First-principles data

crystal & space group & case & experiment & theory & remark & result \\
\hline
orthorhombic V2TaNbO8 & Immm & (001) surface, 10.0 Å thick & - & HSE06 hybrid DFT & doubtful: it includes the strain energy of another functional's geometry & surface energy per unit area 0.6 J/m^2 \\
monoclinic SrCaI4 & P2/m & - & - & GLLB-SC & - & calculated band-gap energy 6.3 eV \\
rhombohedral RhMn3Te8 & R-3m & two-dimensional structure, 1-layer & - & r2SCAN meta-GGA & - & total magnetic moment per atom 0.7 Bohr magnetons per atom \\
trigonal HfSnS2Te2 & P-3m1 & I substitutional on S, 1-in-8 replacement & - & rVV10 & - & substitutional energy 0.2 eV \\
tetragonal MnAu7 & I4/mmm & neutral Mn-on-Au antisite defect (site 2 of 3), 32-site supercell, μ_Au at the Au-rich limit & - & PET-OMat-S (machine-learned potential) & - & formation enthalpy 0.1 eV \\
tetragonal TiNi4Cu3 & I4/mmm & (100) surface, 7.3 Å thick & - & HSE06 hybrid DFT & - & average DOS within approximately ±0.2 eV of the Fermi level 0.321 states/eV per atom \\
tetragonal Sc2Pt3CuSi4 & P-4m2 & Ag substitutional on Pt (12-fold site), 1-in-12 replacement & - & DFT-LDA & - & average DOS within approximately ±0.4 eV of the Fermi level 0.436 states/eV per atom \\
Ba2ZnSb2 & Cmc21 & - & Ba2ZnSb2 (Ibam): volume 35.37 Å³/atom (200 K, diffraction) & PET-OMat-S (machine-learned potential) & - & mean atomic volume 37 Å3/atom \\
cubic Pd2Si & Fm-3m & (311) surface, 11.9 Å thick & - & DFT (PBEsol) & - & surface energy per unit area 1.7 J/m^2 \\
tetragonal KIn2ClBr2 & I4/mmm & - & - & HSE06 hybrid DFT & - & calculated band-gap energy 1.9 eV \\
Sb4Se3Te3 & Immm & (010) surface, 9.1 Å film & - & HSE06 hybrid DFT & - & average DOS within approximately ±0.2 eV of the Fermi level 0.383 states/eV per atom \\
tetragonal Ca4BiTe2Br & I4/mmm & Se substitutional on Te, 1-in-10 replacement & - & DD-r2SCANH & - & calculated largest energy gap near the Fermi level 2.249 eV; calculated occupied-unoccupied gap 2.249 eV \\
Co3GaC & Pm-3m & S substituting for C, 1 in 7 & - & DFT (PBEsol) & - & average DOS within approximately ±0.4 eV of the Fermi level 0.855 states/eV per atom \\
Sr2LaTe3 & - & film, in (11-20) orientation,, ~9 Å slab cut parallel to {110} of the cubic parent structure, with Ba occupying the outermost Sr sites & - & DFT (PBEsol) & - & WF 2.7 eV \\
SrSeO4 & P21/c & Pb substituting for Sr, 1 in 4 & - & r2SCANh & - & calculated largest energy gap near the Fermi level 5.794 eV; calculated occupied-unoccupied gap 5.794 eV \\
orthorhombic SrNiGe2 & Cmcm & - & - & DFT-LDA & doubtful: it includes the strain energy of another functional's geometry & E_form -0.6 eV per atom \\